crystal; space group; system; functional; mean atomic volume [Å³/atom]; measured
rock salt bismuth monoselenide; -; -; r2SCAN; 28.7; volume 26.87 Å³/atom (diffraction)
S (sulfur); P3_221, no. 154; -; HSE06+D3; 26.8; S (Fddd): volume 25.78 Å³/atom (diffraction)
Be2Sn2BiSb3 (beryllium tin bismuth antimonide); C2, no. 5; -; r2SCAN; 28.8; -
Ir-Pt compound IrPt; R-3m, no. 166; -; r2SCAN; 14.8; -
In2AlGaAs2Sb2; Pm; +1.5% biaxial strain in the (001) plane; r2SCAN; 29.3; -
MgIn2S4; I-42m; -; r2SCAN; 25.4; MgIn2S4 (Fd-3m): volume 21.80 Å³/atom (diffraction)
Cs2GeF2Cl4; I4/mmm, no. 139; +1% biaxial strain in the (001) plane; r2SCAN; 28.8; -
Al7N2P4As; R3m; -; r2SCAN+rVV10; 17.7; -
Mg2ScTi3C2Sn2; Fmmm, no. 69; -; PBEsol; 15.9; -
AgScS2 (silver scandium sulfide); P-4m2, no. 115; -; PBEsol; 23.1; -
RbCrF6; R-3; -2.4% biaxial strain in the (0001) plane; HSE06; 15.9; -
Mg3Pt2Au; P4/mmm; +1.5% biaxial strain in the (110) plane; PET-OMAD-S (machine-learned potential); 16.2; -
ilmenite zinc metastannate; -; -; r2SCAN-L; 11.6; -
PtSBr2; P21/m; -; vdW-DF-C09; 22.8; -
AgAlTe2; I-42d; +1.6% biaxial strain in the (110) plane; MACE-MPA-0+D3(BJ) (machine-learned potential); 30.7; unstrained AgAlTe2 (I-42d): volume 29.31 Å³/atom (diffraction)
KZrO3 (potassium zirconium oxide); C2/m, no. 12; -; MACE-MPA-0 (machine-learned potential); 15.2; -